Calculations on Sn7STe6 [R-3m] with PBEsol yield a volume per atom of 29.9 Å^3/atom.

With MS-B86bl, we obtain for AlCu4Ti [F-43m] a volume per atom of 13.0 Å^3/atom.

With r²SCAN+D3(BJ), we obtain for W2NbS3Se3 [Cm] a volume per atom of 19.6 Å^3/atom.

With rev-vdW-DF2, we obtain for Cd2ScPd2 [C2/m] a volume per atom of 17.9 Å^3/atom.

Calculations on HgLi2SeSnTe3 [Cm] (+2.4% strain applied along the [010] axis) with PET-OMat-S (machine-learned potential) yield a volume per atom of 32.2 Å^3/atom.

Calculations on AgInPdSc [F-43m] with HSE06 yield a volume per atom of 18.4 Å^3/atom.

When Cu2NiSn (Fm-3m) is measured, the volume is 13.26 Å³/atom (diffraction). Calculations on Cu2NiSn [P4/mmm] with BLYP yield a volume per atom of 14.7 Å^3/atom.

Calculations on As2Sn2Te5 [P-3m1] (under biaxial strain of +2% in the (0001) plane) with LDA yield a volume per atom of 29.0 Å^3/atom.

Calculations on Mg2ScSn [P4/mmm] (under biaxial strain of +2.4% in the (001) plane) with HSE06 yield a volume per atom of 22.4 Å^3/atom.

With MACE-MPA-0 (machine-learned potential), we obtain for AlTaZn6 [P4/mmm] a volume per atom of 15.2 Å^3/atom.

Calculations on C4Mo3W [P-6m2] with r²SCAN yield a volume per atom of 10.4 Å^3/atom.

With r²SCAN+D4, we obtain for As2Ga3InP2 [P3m1] (at 1 GPa) a volume per atom of 22.3 Å^3/atom.